Calculations on Au4MnO4 (gold manganese oxide) (I-42m) with PBE yield a net magnetic moment of 0.08 μB/atom.
Calculations on sarcopside-type Ni3P2O8 (P21/c) (+3% uniaxial strain along [010], other dimensions held) with LAK yield a net magnetic moment of 0.46 μB/atom.
With GLLB-SC, we obtain for colquiriite LiCaAlF6 (biaxially strained by +1.5% in the (0001) plane, cell otherwise fixed) a calculated band gap of 13.60 eV. In experiments on unstrained LiCaAlF6 (P-31c), the optical gap is 11.07 eV (VUV absorption edge at 112 nm).
Calculations on fluorite-type SrCl2 (Fm-3m) (-1% (001) biaxial strain) with PBE (remark: without LO-TO splitting) yield a highest zone-center phonon frequency of 178 cm-1.
Calculations on an isolated sheet of GeBiInTe4 (uniaxial Δa/a0 = -1.2%, with a the shortest lattice vector) with PBE (remark: doubtful: the gap is so narrow that the bands may be crossed or inverted) yield a calculated smallest direct gap of 0.736 eV.
Calculations on W3GeSi5 (Fmm2) (+1.5% (001) biaxial strain) with PBEsol yield a volume of 14.0 Å³/atom.
Calculations on Li2TaNbO6 (R3) (+1.6% uniaxial strain along [1-100]) with PBEsol yield an energy relative to the unstrained cell of 1.314 meV/atom and a uniaxial stress, positive in tension of 2.891 GPa.
With r2SCAN, we obtain for an isolated sheet of SbVC2 (in-plane εxx = εyy = -1.2%) an energy relative to the unstrained cell of 5.437 meV/atom and a mean in-plane stress, positive in tension of -3.086 N/m.
With PET-OMat-S (machine-learned potential), we obtain for Mg4CdCuO6 (magnesium cadmium copper oxide) (P2/m) a shear modulus (Hill average) of 74.82 GPa and a Young's modulus (Hill average) of 189.5 GPa.
With r2SCAN+SOC, we obtain for IrPtSi2 (iridium platinum silicide) (Pmn2_1) a density of states within about 0.2 eV of the Fermi level of 0.122 states/eV per atom.
Calculations on rock-salt YSb (Fm-3m) with LAK yield a density of states within about 0.2 eV of the Fermi level of 0.105 states/eV per atom.
With PET-OMAD-S (machine-learned potential), we obtain for PtSi (platinum silicide) (Pm-3m) an energy relative to the Pnma structure of 435.9 meV/atom.
With PET-OMat-S (machine-learned potential), we obtain for an isolated sheet of GeBiSbTe4 (in-plane εxx = εyy = +0.5%) an energy relative to the unstrained cell of 0.281 meV/atom and a mean in-plane stress, positive in tension of 0.379 N/m.
With PBE, we obtain for NaTl-type LiGa a density of 4.164 g/cm³, a mean distance to the nearest neighbour of 2.708 Å, a lattice constant a of 6.254 Å and a mean distance from the Ga site to its 8 nearest neighbours of 2.708 Å. In the lab, LiGa (Fd-3m) shows a = 6.195 Å (NaTl type, 300 K).
With SevenNet-l3i5 (machine-learned potential), we obtain for Ti3Ru5 (Im-3m) a bulk modulus of 250 GPa.
With LDA, we obtain for AgPb3 intermetallic (Pm-3m) a density of states within about 0.2 eV of the Fermi level of 0.584 states/eV per atom.